Calculated properties

[LDA] Sb1 Te1 U1 (P4/nmm): magnetic moment per atom = 0.83 μB/atom [measured: saturation moment per atom = 0.64 μB (5 K, spontaneous moment from easy-axis magnetisation)]
[PBEsol] C2 Cr1 N3 Ti4 (R3m): magnetic moment per atom = 0.20 μB/atom
[vdW-DF2] Ba2 La1 O6 Ru1 (R-3), uniaxially strained by +1.6% along [1-100], zero transverse strain: magnetic moment per atom = 0.30 μB/atom
[HSE06] NiIn2S4 (I-4): magnetic moment per atom = 0.29 μB/atom
[r²SCAN] Fe1 Hf1 Mn1 Rh1 (F-43m): magnetic moment per atom = 1.35 μB/atom
[PBEsol] B1 Fe1 Y1 (P4/nmm): magnetic moment per atom = 0.25 μB/atom
[PBEsol] Co5 Cu3 (Pmm2): magnetic moment per atom = 1.00 μB/atom
[HSE12] Ba1 Cl6 Co2 (P-31m): magnetic moment per atom = 0.67 μB/atom
[PBEsol] Ca3 Hf1 Mn1 O9 Ti1 (P3m1): magnetic moment per atom = 0.20 μB/atom
[PBEsol] Mn2Pd2Ni3 (C2/m): magnetic moment per atom = 1.37 μB/atom
[optB88-vdW] Fe3CoSi4 (R3), +3.6% biaxial strain in the (0001) plane: magnetic moment per atom = 0.31 μB/atom
[N12] K1 Mo1 O6 Os1 (P312): magnetic moment per atom = 0.28 μB/atom
[HSE06] Li2 Mn1 O6 Te1 (R3), ferromagnetic alignment: magnetic moment per atom = 0.30 μB/atom
[r2SCAN+SOC] Al1 Gd3 O1 (P-4m2), under 6 GPa: magnetic moment per atom = 0.00 μB/atom
[r²SCAN] Fe1 Mn1 Ni3 Pd2 Pt1 (Pm), under 6 GPa: magnetic moment per atom = 1.24 μB/atom
[WC] Cr3 Mn2 Mo2 Ru1 (Pmmm), under 9 GPa (remark: doubtful): magnetic moment per atom = 0.37 μB/atom
[PBEsol+SOC] NaMnO2 (P-1): magnetic moment per atom = 0.00 μB/atom
[HSE06] Ni2 Np1 (R-3m), uniaxially strained by +1.5% along [0001]: magnetic moment per atom = 0.00 μB/atom [measured: unstrained Ni2 Np1 (Laves phase, Fd-3m): saturation moment per atom = 0.367 μB (polycrystal, 5 K, extrapolated to saturation)]
[LDA+U] Sr2MnTaO6 (Fm-3m): magnetic moment per atom = 0.40 μB/atom
[r2SCAN+rVV10] VFe3 (I4/mmm) (remark: doubtful): magnetic moment per atom = 1.47 μB/atom
[PBEsol+SOC] Fe3Co2 (P-3m1): magnetic moment per atom = 2.26 μB/atom
[r²SCAN] Cu1 O8 V3 (C2/m), (010) plane strained biaxially by +0.5% (remark: doubtful: the result may have an error that comes from the set-up or the analysis): magnetic moment per atom = 0.00 μB/atom
[r²SCAN] Fe1 O6 Pb2 Zn1 (R3): magnetic moment per atom = 0.41 μB/atom
[BEEF-vdW] Co1 Ni1 Sc6 (Pmmm) (remark: doubtful): magnetic moment per atom = 0.01 μB/atom